DFT results

crystal, symmetry, system, method, remark, result, observed
ZrPbO4, I41md, -, GGA-PBEsol, -, wavenumber of the lowest-lying optical phonon at the Brillouin zone centre (negative if imaginary) 42.56 cm-1, -
Cs2LiIrCl6, P-3m1, -, r²SCAN, -, volume per atom 27.4 Å³ per atom, -
La3LuO6, "P3m1, #156", at 20 gigapascals, HSE, -, calculated energy band gap 5.35 eV, -
MgZnSeS, "I41md, #109", -, PET-MAD-S 1.6 (machine-learned potential), -, volume per atom 18.3 Å³ per atom, -
TaPtGa, F-43m, -, PET-OMat-S (machine-learned potential), -, wavenumber of the lowest-lying optical phonon at the Brillouin zone centre (negative if imaginary) 170.6 cm-1, -
ScAlWO6, "P-31c, #163", -, HSE, -, volume per atom 10.4 Å³ per atom, -
Ge5Se4Te, "Immm, #71", -, GGA-PBEsol, doubtful: the cell is unstable against strain in DFT, bulk elastic modulus 65 GPa, -
GaAl3BP5, "R3m, #160", "(0001) biaxial strain, ε = +1%", r²SCAN, -, (0001) out-of-plane strain -0.446 %, -
LiCuGa2Se4, "I-42m, #121", -, BLYP, -, conduction-band effective mass 0.12 m0, -
rock-salt CdS, Fm-3m, -, SCAN0, -, calculated energy band gap 2.17 eV, CdS (hexagonal (greenockite)): band gap = 2.42 eV (direct)
AlTe, "Fm-3m, #225", "[001] axis strained by +1.5%, remaining dimensions unchanged", LDA, -, wavenumber of the lowest-lying optical phonon at the Brillouin zone centre (negative if imaginary) 117.4 cm-1, -
Ba2Ag5LaSe5S, "Cm, #8", -, GGA-PBEsol, -, wavenumber of the lowest-lying optical phonon at the Brillouin zone centre (negative if imaginary) 34.71 cm-1, -
Pb2CdSnTe4, "R-3m, #166", -, r²SCAN, -, wavenumber of the lowest-lying optical phonon at the Brillouin zone centre (negative if imaginary) 22.76 cm-1, -
ZnTlInSnP4, "I-4, #82", -, HSE, -, highest Gamma-point phonon wavenumber of the calculated cell 350.5 cm-1; mixing energy relative to ZnIn2SnP4 and ZnTl2SnP4 in the I-42m structure 0.468 meV/atom, -
Zr2Ta2Au, "I4/mmm, #139", -, GGA-PBEsol, -, resistivity ρ at 300 K 37.6 uOhm cm, -
Li2TaNbO6, "Amm2, #38", "(001) biaxial strain, ε = +1%", vdW-DF2, -, calculated lowest direct bandgap 3.042 eV, -
Sc2Te3, "P21/m, #11", -, r²SCAN, -, unit cell dimension a 7.263 Å; lattice parameter b 4.144 Å; unit-cell edge length c 10.46 Å; ρ 5.118 g/cm3; average nearest-neighbour interatomic distance 2.882 Å; conventional unit cell angle β 103.0 degrees, Sc2Te3 (phase not stated): density = 5.29 g/cm³
L12 Ni3Ga, -, -, r2SCAN+rVV10, -, volume per atom 11.0 Å³ per atom, -
Sr2Au4ZnAgAl4, "C2/m, #12", at 0.5 gigapascals, r²SCAN, -, longest center-to-vertex distance in the Al coordination polyhedron 2.844 Å; volume change -0.684 %, -
CsNbBr6, "R-3m, #166", -, GGA-PBEsol, without LO-TO splitting, top zone-centre optical mode 243 cm-1, -
SrNiRuGe2, I-4m2, -, r²SCAN, -, wavenumber of the lowest-lying optical phonon at the Brillouin zone centre (negative if imaginary) 128.5 cm-1, -
GeSi5, P3m1, -2.25% biaxial strain in the (0001) plane, LDA (VWN), -, calculated lowest direct bandgap 1.565 eV, -
CaGeSeO6, "P312, #149", -, HSE, -, calculated energy band gap 5.08 eV, -
InGa2PSb2, "Cm, #8", -, r²SCAN, -, volume per atom 27.6 Å³ per atom, -
Ag2BiGaSe4, "I-4, #82", lattice fixed to that of Ag2InGaSe4, HSE, without LO-TO splitting, top zone-centre optical mode 251 cm-1, -
anti-CdI2-type Ta2C, -, under +3.6% shear between [11-20] and [1-100], GGA-PBEsol, doubtful, Fermi velocity averaged over the Fermi surface 3.994 10⁵ m/s, -
SiO2, "P6322, #182", uniaxial [0001] strain of +1.6%, AM05, -, energy relative to the unstrained structure 2.616 meV/atom; tension-positive uniaxial stress 3.448 GPa, -
Cs2TlIrCl6, "Fm-3m, #225", -, vdW-DF-cx, -, volume per atom 29.2 Å³ per atom, -
TaFe2Rh, "I4/mmm, #139", -, BEEF-vdW, -, volume per atom 14.1 Å³ per atom, -
monoclinic Ga2Se3, -, -, PET-OMat-S (machine-learned potential), -, volume per atom 26.2 Å³ per atom, volume = 24.56 Å³/atom (diffraction)
TiRhCu, "C2/c, #15", -, MACE-MPA-0 (machine-learned potential), -, wavenumber of the lowest-lying optical phonon at the Brillouin zone centre (negative if imaginary) 82.17 cm-1, -
Zr5Te, "C2/m, #12", -, GGA-PBEsol, -, bulk elastic modulus 102 GPa, -